Computed values

crystal & symmetry & case & experimental value & functional & remark & result \\
\hline
NbZr2HfN4 & Cmmm, no. 65 & - & - & GGA-PBEsol & - & DOS near E_F (about ±0.2 eV) 0.365 states/eV per atom \\
VMg4N4 & P-43m, no. 215 & - & - & GGA-PBEsol & - & DOS near E_F (about ±0.2 eV) 0.333 states/eV per atom; spin polarization near the Fermi level 99.15 %; isotropic shear modulus μ (Hill approximation) 78.45 GPa; aggregate Young's modulus Y (VRH) 196.7 GPa; stiffness matrix element C11 248.2 GPa; stiffness matrix element C12 75.64 GPa \\
NiPtGeSi & P2_1/m, no. 11 & +3% uniaxial deformation along [010] & - & AM05 & - & DOS near E_F (about ±0.2 eV) 0.375 states/eV per atom; strain energy 4.201 meV per atom; uniaxial stress (+ tensile, − compressive) 3.190 GPa \\
ordered Ta0.5Nb0.5Al3 & C2/m, no. 12 & P = 8 GPa & - & r²SCAN & - & DOS near E_F (about ±0.2 eV) 0.109 states/eV per atom \\
CoO2 & - & sheet, +0.8% uniaxial strain in its plane, at right angles to a shortest lattice vector & - & LDA & - & DOS near E_F (about ±0.2 eV) 0.802 states/eV per atom \\
PdTe2 & P-3m1 & at 8 GPa & - & LDA & - & DOS near E_F (about ±0.2 eV) 0.454 states/eV per atom; average Fermi velocity 7.180 10⁵ m/s \\
TaNI & - & sheet & - & PW91 & - & DOS near E_F (about ±0.2 eV) 0.749 states/eV per atom \\
Ag3CuNi2Sn2 & P-4m2 & +1.6% biaxial strain in the (001) plane & - & GGA-PBE & - & DOS near E_F (about ±0.2 eV) 0.430 states/eV per atom \\
ordered Ta0.5Nb0.5C & P-6m2, no. 187 & - & - & r²SCAN & - & DOS near E_F (about ±0.2 eV) 0.353 states/eV per atom; average Fermi velocity 4.707 10⁵ m/s \\
FeNi2 & I4/mmm & - & - & GGA-PBE & - & DOS near E_F (about ±0.2 eV) 0.827 states/eV per atom; average Fermi velocity 3.656 10⁵ m/s; spin polarization near the Fermi level -59.64 %; maximum atom-resolved spin moment 2.686 μB; energy difference ΔE with respect to the Cmmm phase 20.36 meV per atom \\
BiTiO3 & R3m & - & - & r²SCAN & - & DOS near E_F (about ±0.2 eV) 0.650 states/eV per atom \\
NbTi5 & Pmmm, no. 47 & - & - & LDA (VWN) & - & DOS near E_F (about ±0.2 eV) 1.755 states/eV per atom \\
BiNb6Sb & Pm-3, no. 200 & sheared by +1.5% between the [001] and [110] axes & - & GGA-PBEsol & - & DOS near E_F (about ±0.2 eV) 0.510 states/eV per atom; strain energy 0.951 meV per atom; shear stress τ 1.073 GPa \\
AlBiLa2O6 & P4/mmm, no. 123 & - & - & r²SCAN & doubtful & DOS near E_F (about ±0.2 eV) 0.278 states/eV per atom \\
RuAl & P-6m2 & - & - & GGA-PBE & - & DOS near E_F (about ±0.2 eV) 0.536 states/eV per atom; average Fermi velocity 6.137 10⁵ m/s \\
MoNbS4 & P-6m2, no. 187 & +0.5% uniaxial deformation along [1-100] & - & LDA & - & DOS near E_F (about ±0.2 eV) 0.426 states/eV per atom \\
NiAs-type MoN & P6_3/mmc, no. 194 & +2.25% [0001] uniaxial strain, lateral dimensions fixed & - & LDA & - & DOS near E_F (about ±0.2 eV) 0.493 states/eV per atom; average Fermi velocity 6.908 10⁵ m/s; uniaxial stress (+ tensile, − compressive) 18.69 GPa \\
Ga2Sr & P6/mmm, no. 191 & - & - & GGA-PBEsol & - & DOS near E_F (about ±0.2 eV) 0.452 states/eV per atom; average Fermi velocity 5.515 10⁵ m/s \\
AlTi & P2/m, no. 10 & - & - & GGA-PBEsol & - & DOS near E_F (about ±0.2 eV) 0.709 states/eV per atom \\
WSiO4 & P4/mmm & at 5 GPa & - & MS2 & - & DOS near E_F (about ±0.2 eV) 0.516 states/eV per atom \\
AlMoTi & P3m1, no. 156 & in the TiCoAl lattice & - & GGA-PBE & - & DOS near E_F (about ±0.2 eV) 1.120 states/eV per atom; average Fermi velocity 2.314 10⁵ m/s \\
Pd2CoSi6 & Immm, no. 71 & - & - & GGA-PBEsol & - & DOS near E_F (about ±0.2 eV) 0.196 states/eV per atom \\
CoCrAs & P4/nmm, no. 129 & +4.5% biaxial strain parallel to (001) & - & GGA-PBEsol & - & DOS near E_F (about ±0.2 eV) 1.150 states/eV per atom; spin polarization near the Fermi level 63.13 %; maximum atom-resolved spin moment 2.024 μB \\
PdCo2Ti & P4mm, no. 99 & - & - & GGA-PBE & - & DOS near E_F (about ±0.2 eV) 1.119 states/eV per atom; average Fermi velocity 2.128 10⁵ m/s; spin polarization near the Fermi level -24.00 %; maximum atom-resolved spin moment 1.892 μB \\
cubic ZrN & - & - & shear modulus 159 GPa (NaCl type), Young's modulus 510 GPa (fcc), C11 471 GPa (rock salt), C12 88 GPa (295 K, neutron scattering) & GGA-PBE & - & DOS near E_F (about ±0.2 eV) 0.326 states/eV per atom; average Fermi velocity 10.35 10⁵ m/s; isotropic shear modulus μ (Hill approximation) 148.3 GPa; aggregate Young's modulus Y (VRH) 371.5 GPa; stiffness matrix element C11 527.7 GPa; stiffness matrix element C12 111.5 GPa \\
Fe2RuNi2 & R-3m & - & - & LDA & - & DOS near E_F (about ±0.2 eV) 1.213 states/eV per atom; spin polarization near the Fermi level -17.99 %; maximum atom-resolved spin moment 2.044 μB \\
CoMnAsBr & P3m1, no. 156 & P = 4 GPa & - & GGA-PBEsol & - & DOS near E_F (about ±0.2 eV) 0.690 states/eV per atom; average Fermi velocity 2.343 10⁵ m/s; spin polarization near the Fermi level -22.24 %; maximum atom-resolved spin moment 2.804 μB \\
Pt3PdGe2Si2 & Pm & - & - & LDA & - & DOS near E_F (about ±0.2 eV) 0.257 states/eV per atom \\
NbSSe & P-3m1, no. 164 & - & - & GFN1-xTB (tight binding) & - & DOS near E_F (about ±0.2 eV) 1.522 states/eV per atom \\
Zr3CN & R3c, no. 161 & +3.6% biaxial strain parallel to (0001) & - & GGA-PBEsol & - & DOS near E_F (about ±0.2 eV) 0.815 states/eV per atom \\
Rh & Fm-3m, no. 225 & - & melting point 2236 K (cubic) & GGA-PBEsol & - & DOS near E_F (about ±0.2 eV) 1.258 states/eV per atom; average Fermi velocity 6.248 10⁵ m/s; melting point 2197 K \\
CoFe7 & Im-3m, no. 229 & -2% biaxial strain parallel to (001) & - & GGA-PBEsol & - & DOS near E_F (about ±0.2 eV) 0.858 states/eV per atom; spin polarization near the Fermi level 27.62 %; maximum atom-resolved spin moment 2.305 μB; strain energy 9.203 meV per atom; mean in-plane stress (negative in compression) -6.379 GPa \\